DFT results

Crystal, Space group, System, Method, Result, expt.
yttrium palladium germanide YPd5Ge, P4/mmm, -, HSE06, density of states within about 0.2 eV of the Fermi level 0.127 states/eV per atom, -
BN (boron nitride), Fmm2, +3.6% [001]/[010] shear strain, HSE06+BSE, binding energy of the lowest direct exciton 0.748 eV; energy of the lowest bright exciton 5.072 eV; refractive index at 589 nm with excitons 2.193, "unstrained BN (cubic, F-43m): refractive index 2.12; unstrained BN (hBN, P63/mmc): exciton binding energy 149 meV (single crystal, optical absorption and cathodoluminescence)"
Gd2Si2O7 (gadolinium disilicate), C2/m, "biaxial ε∥ = +0.75%, (100) plane", mTASK, largest spin moment on one atom 6.773 μB, -
cubic perovskite BaMoO3, Pm-3m, +1.2% biaxial strain in the (001) plane, HSE06, "density of states within about 0.2 eV of the Fermi level 0.325 states/eV per atom; energy relative to the unstrained cell 1.919 meV/atom; mean in-plane stress, positive in tension 2.314 GPa", -
ZrGeO4, I-4m2, -, r²SCAN, volume 12.4 Å³/atom, ZrGeO4 (I41/a): volume 10.41 Å³/atom (diffraction)
CdZnSSe, P3m1, "biaxial ε∥ = -0.8%, (0001) plane", Stillinger-Weber (force field), "energy relative to the unstrained cell 1.301 meV/atom; mean in-plane stress, positive in tension -1.094 GPa", -
magnesium cadmium oxide Mg3CdO4, Pmmm, -, PET-OMat-S+D3(BJ) (machine-learned potential), mean lattice thermal conductivity at 300 K 7.878 W/(m K); mean lattice thermal conductivity at 300 K with a single isotope of each element 8.019 W/(m K), -
PtLi2In, P4/mmm, -, MACE-MPA-0 (machine-learned potential), shear modulus (Hill average) 29.82 GPa; Young's modulus (Hill average) 76.91 GPa; elastic constant C11 106.0 GPa; elastic constant C12 78.02 GPa; elastic constant C13 40.32 GPa; elastic constant C33 62.90 GPa, -